Bi7Zn16GaV8O48 (space group P1); DFT (r2SCAN); volume 12.9 Å³ per atom
LiVN2 (space group Pna21); DFT (r2SCAN); volume 11.2 Å³ per atom
Ag8Cd4SnSi3Te8Se8 (space group C2); r2SCAN+rVV10; volume 28.4 Å³ per atom
Tb2ZrAl9 (space group P4/mmm); DFT (r2SCAN); volume 18.4 Å³ per atom
PdGeTe4 (space group P2/m); r2SCAN+rVV10; volume 25.5 Å³ per atom
Sr8AlHf7N16 (space group C2/m); r2SCANh; volume 14.1 Å³ per atom
NiAs-type ZrTe (space group P63/mmc); r2SCAN+D4; volume 23.9 Å³ per atom [experiment: volume 22.75 Å³/atom (diffraction)]
CrZrVTe4 (space group Cm); DFT (r2SCAN); volume 26.5 Å³ per atom
HfSn9O20 (space group C2/m); DFT (r2SCAN); volume 12.2 Å³ per atom
Pr2N (space group R-3m); DFT (r2SCAN); volume 25.3 Å³ per atom
MgPd2Ag (space group Fm-3m); DFT (r2SCAN); volume 15.8 Å³ per atom
MnCo2Al8 (space group Cmmm); DFT (r2SCAN); volume 16.3 Å³ per atom